Formula  Space group  Method  Theoretical band-gap energy [eV]  measured
Al2Be2CSe3  P-4m2  hybrid DFT (HSE06)  1.60  -
PtRh3Zr3YSb4  R3m  DFT (r2SCAN)  1.19  -
Pb4Sn2Ta2O13  Imm2  DFT (r2SCAN)  1.88  -
TlLiS2  I-42d  hybrid DFT (HSE06)  2.20  -
Bi2SnNa3  Cmcm  DFT (r2SCAN)  0.00  -
Pd3Tl2Se4  P21/c  hybrid DFT (HSE06)  0.00  -
BS  R-3m  hybrid DFT (HSE06)  2.99  BS (rhombohedral layered r-BS, R-3m): band gap = 3.1 eV (powder, 300 K, UV-visible absorption spectroscopy)
chalcopyrite ZnGeSb2  I-42d  hybrid DFT (HSE06)  0.49  -
double perovskite MgSr2TeO6  I4/m  hybrid DFT (HSE06)  4.58  -
ZnPbO2  Ima2  hybrid DFT (HSE06)  3.17  -
ScNb4B6P2  P-6m2  DFT (r2SCAN)  0.00  -
Zn2CdTeI2Br2  I-4m2  r2SCANh  2.64  -
MoO2F2  R3c  G0W0 with spin-orbit coupling  6.05  -
TiPt2Zn  Fm-3m  DFT (r2SCAN)  0.00  -
TaTiO3N  P21  r2SCANh  3.24  -
TaCu2LiTe4  P-42m  hybrid DFT (HSE06)  1.65  -
Tl2Li5  R-3m  DFT (r2SCAN)  0.00  -
Mo2Ge3Te  Cm  hybrid DFT (HSE06)  0.00  -
ordered ZnTe0.25Se0.75  P-43m  hybrid DFT (HSE06)  2.13  -
Sc4Ca3O8  R-3m  hybrid DFT (HSE06)  0.00  -
AlBiYTe3  P-3m1  r2SCAN+D4  0.39  -
ZnPb2O3  Cmc21  hybrid DFT (HSE06)  3.61  -
GaAl2Sb3  Cc  hybrid DFT (HSE06)  1.58  -
Al2TiO5  Pnma  DFT (r2SCAN)  3.53  -
TaHfMg3N5  P-1  HSEsol  1.79  -
KCa3GaAl2Ge3O14  P1  r2SCAN+rVV10  4.07  -
VO  R-3  DFT (r2SCAN)  0.27  -
Ti4Hg3SrO12  Im-3  HSEsol  3.02  -
Sn4SrTe5  I4  hybrid DFT (HSE06)  0.95  -
BiAsSe3  Pnma  hybrid DFT (HSE06)  1.06  -
tri-alpha-PbO2-type Ta2ZnO6  -  hybrid DFT (HSE06)  4.69  band gap = 4.36 eV
Sc7Au8YS16  R-3m  r2SCANh  2.15  -